DFT results

formula; space group; system; theory; remark; theoretical band gap [eV]; expt.
Ga4PSb2As; Pm; on the lattice of In4PSb2As; PBE; -; 0.00; -
SnO; Pmn2₁, orthorhombic; -; HSE03; -; 1.95; SnO (P4/nmm): band gap = 0.7 eV
LuSi₂NbO₈; I4̄m2, tetragonal; (100) plane strained biaxially by +1.2%; r2SCAN; -; 3.18; -
PbHgSSe; R3m, rhombohedral; at 3 GPa; rev-vdW-DF2; -; 0.45; -
AgO; P2₁/c, monoclinic; +1.6% biaxial (001) strain at constant perpendicular cell length; HSE06@PBE; doubtful: the step to a band edge, which was taken from another method's bands, may not hold here; 0.64; unstrained AgO (P21/c): band gap = 1.1 eV (upper end of a quoted experimental range)
SrHfO₃; P4/mbm, tetragonal; (110) plane strained biaxially by -3%; PBE0@PBE; -; 6.15; unstrained SrHfO3 (cubic perovskite, Pm-3m): band gap = 6.1 eV
SnCdSeTe; Cm; -; LDA; -; 0.00; -
AgInI₂; -; two-dimensional (2D) nanosheet, uniaxially strained by -1.6% along a shortest lattice vector; HSE06@PBE; -; 2.71; -
ordered Sc₀.₇₅In₀.₂₅N; R3̄m, rhombohedral; -; PBE; -; 0.67; -
cubic PbF₂; -; +1.5% [110]/[001] shear strain; HSE06@PBE; -; 5.76; unstrained PbF2 (Fm-3m): band gap = 5.84 eV (298 K, reflectance)
Cu2GaAlO4; P-3m1; -0.5% uniaxial strain along [11-20]; PBE0; -; 3.63; unstrained CuAl0.5Ga0.5O2 (alloy, R-3m): band gap = 2.84 eV (optical absorption)
Sb₂Te₃; Pnma, orthorhombic; (100) plane strained biaxially by +2%; r2SCAN0; doubtful; 1.56; "unstrained Sb2Te3 (phase not stated): band gap = 0.3 eV (thermal gap, slowly crystallized samples; zero gap also reported)"
TiSnS₄; Imma, orthorhombic; -; HSE06; -; 0.57; -
Ge₂Y₂Te₅; P3̄m1, trigonal; (0001) plane strained biaxially by -1.5%; HSE06@PBE; -; 1.40; -
CdIn₂SnO₆; P6̄m2, hexagonal; -; HSEsol; -; 0.00; -
AlNbC₂; P6₃mc, hexagonal; -; r2SCAN; -; 0.44; -